Crystal  Space group  lab value  Method  Volume per atom [Å³ per atom]
TiRe2Al  No. 225  -  r2SCAN meta-GGA  14.6
CaCu2SnO4  No. 12  -  r2SCAN meta-GGA  14.2
Ra2BaNiO4  No. 129  -  r²SCAN+U  19.1
zinc antimonate (ZnSb2O6)  No. 136  volume 11.19 Å³/atom (diffraction)  HSE06 hybrid DFT  11.3
MgSb2(BF4)2F6  No. 146  -  r²SCAN+rVV10  13.0
Mg7Ga3Sb3S7  No. 25  -  r2SCAN meta-GGA  24.6
Sr2YFeO6  No. 14  -  r²SCAN+U  12.9
Mn2Fe2Al2Si5  No. 116  -  r2SCAN meta-GGA  12.0
Zr5Ta2Nb5O5N15  No. 8  -  r2SCAN meta-GGA  13.4
yttrium chromate(V) (YCrO4)  No. 88  YCrO4 (I41/amd): volume 13.17 Å³/atom (diffraction)  LAK  12.0
KLi2Ba3Ag2Po2Te6  Cmm2  -  r²SCAN+rVV10  31.4
Ba3Ir2O9  No. 194  -  r2SCAN meta-GGA  14.6
BeCdSi2P4  I-4  -  HSE06 hybrid DFT  18.9
InGa5N6  No. 26  -  r2SCAN meta-GGA  12.0
hexagonal MnScO3  -  -  r²SCAN+U  11.0
ScCuZnP2  No. 156  -  HSE06 hybrid DFT  16.4
HgBe4TeSe3  No. 156  -  r2SCAN meta-GGA  20.3
Cs4VSe4  No. 218  -  r2SCAN meta-GGA  41.3
Re2AgB3  No. 164  -  r²SCAN+rVV10  10.8
Sb2TeSe2  No. 62  Sb2TeSe2 (R3m): volume 28.79 Å³/atom (diffraction)  r²SCAN+rVV10  30.8
thallous hydroxide (TlOH)  No. 160  -  optB86b-vdW  18.3
Ti4Re4H  No. 123  -  r2SCAN meta-GGA  13.6
HgInSbTe  No. 156  -  r2SCAN meta-GGA  35.4
PtAu4  No. 87  -  r2SCAN meta-GGA  17.0